Task: estimate the GGA-PBEsol result for SrGe$_{2}$S$_{3}$ (space group P$\bar{3}$m1, trigonal).
Answer: bulk modulus K 65 GPa

Task: estimate the MACE-MPA-0 (machine-learned potential) result for La$_{2}$InGa$_{3}$Al$_{4}$ (space group Amm2, orthorhombic).
Answer: bulk modulus K 68 GPa

Task: estimate the GGA-PBEsol result for NbCoPb (space group F$\bar{4}$3m, cubic).
Answer: bulk modulus K 161 GPa

Q: What does PET-OMat-S (machine-learned potential) give for Nb$_{3}$Co$_{2}$Al$_{3}$ (space group P$\bar{6}$2m, hexagonal)?
A: The bulk modulus K is 155 GPa.

Task: estimate the PET-OMAD-S (machine-learned potential) result for CoGaSn (space group F$\bar{4}$3m, cubic).
Answer: bulk modulus K 110 GPa

Task: estimate the PET-OMat-S (machine-learned potential) result for ZrRu4Zn2Ge (space group P4/mmm).
Answer: bulk modulus K 187 GPa

Q: What does PET-OMat-S (machine-learned potential) give for RhCu$_{7}$ (space group Fm$\bar{3}$m, cubic)?
A: The bulk modulus K is 155 GPa.

Q: What does r2SCAN meta-GGA give for LaPtSn2Si (space group I4mm)?
A: The bulk modulus K is 92 GPa.

Task: estimate the GGA-PBEsol result for WNb$_{6}$Pd (space group I4/mmm, tetragonal).
Answer: bulk modulus K 206 GPa

Q: What does GGA-PBEsol give for Ca$_{2}$CdZnTe$_{4}$ (space group I$\bar{4}$, tetragonal)?
A: The bulk modulus K is 28 GPa.

Task: estimate the GGA-PBEsol result for half-Heusler ZrNiGe (space group F-43m).
Answer: bulk modulus K 152 GPa

Q: What does MACE-MPA-0 (machine-learned potential) give for HfTi$_{2}$Cu$_{2}$NiAl$_{3}$ (space group Amm2, orthorhombic)?
A: The bulk modulus K is 127 GPa.

Q: What does PET-OMAD-S+D3(BJ) (machine-learned potential) give for Sr$_{6}$SSe$_{3}$Te$_{2}$ (space group C2/m, monoclinic)?
A: The bulk modulus K is 42 GPa.

Q: What does EAM (force field) give for AgCu8 (space group I4/mmm)?
A: The bulk modulus K is 141 GPa.

Q: What does HSE06 hybrid DFT give for GeSi$_{5}$C$_{5}$Sn (space group P3m1, trigonal)?
A: The bulk modulus K is 165 GPa.

Q: What does WC give for GaBP$_{2}$ (space group P$\bar{4}$m2, tetragonal)?
A: The bulk modulus K is 118 GPa.

Q: What does Stillinger-Weber (force field) give for CdHgZnSe3 (space group P3m1)?
A: The bulk modulus K is 57 GPa.

Task: estimate the PET-MAD-S 1.6 (machine-learned potential) result for Rb2Ag2SeTe (space group P-6m2).
Answer: bulk modulus K 28 GPa

Q: What does MACE-MPA-0 (machine-learned potential) give for V$_{2}$TaSi$_{2}$ (space group P4/mbm, tetragonal)?
A: The bulk modulus K is 196 GPa.

Q: What does PET-MAD-S 1.6 (machine-learned potential) give for In$_{3}$BP$_{4}$ (space group Amm2, orthorhombic)?
A: The bulk modulus K is 76 GPa.

Task: estimate the MACE-MPA-0 (machine-learned potential) result for Sr$_{2}$Al$_{3}$Zn (space group R$\bar{3}$m, rhombohedral).
Answer: bulk modulus K 42 GPa

Q: What does GGA-PBEsol give for delta′-NbN (space group P6$_{3}$/mmc, hexagonal) (at 2.5 GPa)?
A: The bulk modulus K is 354 GPa.
As measured, NbN (hexagonal epsilon-NbN, P63/mmc) at ambient pressure has a bulk modulus of 360 GPa (powder, synchrotron XRD in diamond-anvil cell).

Task: estimate the GGA-PBEsol result for RhNiCuAl3 (space group P4mm).
Answer: bulk modulus K 169 GPa

Q: What does GGA-PBEsol give for Ti$_{4}$GaB$_{2}$S (space group P$\bar{6}$m2, hexagonal)?
A: The bulk modulus K is 138 GPa.